Simulation summary

Crystal	Symmetry	Case	Method	Remark	Electron-phonon resistivity at 300 K [μΩ cm]	measured
Zr-Ag compound Zr3Ag	#223	lattice fixed to that of Zr3Zn	r²SCAN	-	61.7	-
tantalum titanium silicide TaTiSi	#139	lattice fixed to that of ZrTiSi	r²SCAN	-	39.1	-
ordered ZrCuSiAs0.5P0.5	#99	-	PBEsol	-	17.2	-
TaTiN2	Cmc21	-	r²SCAN	-	39.2	-
Nb4CN3	#35	-	r²SCAN	-	20.7	-
Be-Zr compound Be5Zr	#191	-	PBEsol	-	31.3	-
Ir-Ga compound Ir3Ga	#123	-	r²SCAN	-	15.1	-
PtPd5	P-6m2	-	PBEsol	-	18.1	-
TiHfCSb	#187	-	r²SCAN	-	29.5	-
Ti-Ta-Ir compound TiTa2Ir	#131	-	r²SCAN	-	27.8	-
magnesium tantalum carbide MgTa2C	#166	-	PBEsol	-	37.4	-
ordered Ba0.5Sr0.5Cu2	#191	-	PBEsol	-	14.7	-
platinum nickel silicide PtNiSi	#156	+1.2% [1-100] uniaxial strain	PBEsol	-	11.5	unstrained PtNiSi (P-62m): resistivity = 273 μΩ cm (polycrystal, 300 K, four-probe)
Ni5CuAl4	P4/mmm	-	r²SCAN	-	6.5	-
SrYAg2	P4/mmm	-	PBEsol	-	20.2	-
La4SiSeS2	#10	lattice fixed to that of Y4SiSeS2	r²SCAN	-	20.6	-
Hf-Au-Zn-In compound HfAuZnIn	#216	-	r²SCAN	doubtful: two programs disagree under PBEsol	54.4	-
ordered MoGe0.5Si1.5	#129	-	r²SCAN	-	17.9	-
Ti4Mo3Ir	Pmmm	-	r²SCAN	-	28.4	-
Pd	Fm-3m	-	PBEsol	-	8.0	resistivity = 10.8 μΩ cm (fcc, 273 K)
barium magnesium platinum silicide BaMgPt2Si	#119	-	r²SCAN	-	37.9	-
Y2PdSi	Amm2	-	r²SCAN	-	48.7	-
Zr-Ir-Ga compound ZrIr2Ga	#139	lattice fixed to that of TiIr2Ga	PBEsol	-	8.7	-
LaCuAgGe2	I-4m2	-	PBEsol	-	15.7	-
Ni-In compound Ni2In3	#164	-	r²SCAN	-	7.1	-
tantalum molybdenum arsenide TaMoAs2	#44	-	r²SCAN	-	26.3	-
La-Pt compound LaPt	#63	-	PBEsol	-	15.8	-
Pt-Ni-Cu-Al compound PtNiCuAl3	#156	-	r²SCAN	-	9.3	-
Sr2Ag3Al	Cm	-	PBEsol	-	35.4	-
lanthanum gallium telluride La2GaTe	#166	-	PBEsol	-	100.1	-
TiAuZn2	F-43m	-	PBEsol	-	36.6	-
L10 MgIn	-	-	r²SCAN	-	5.6	-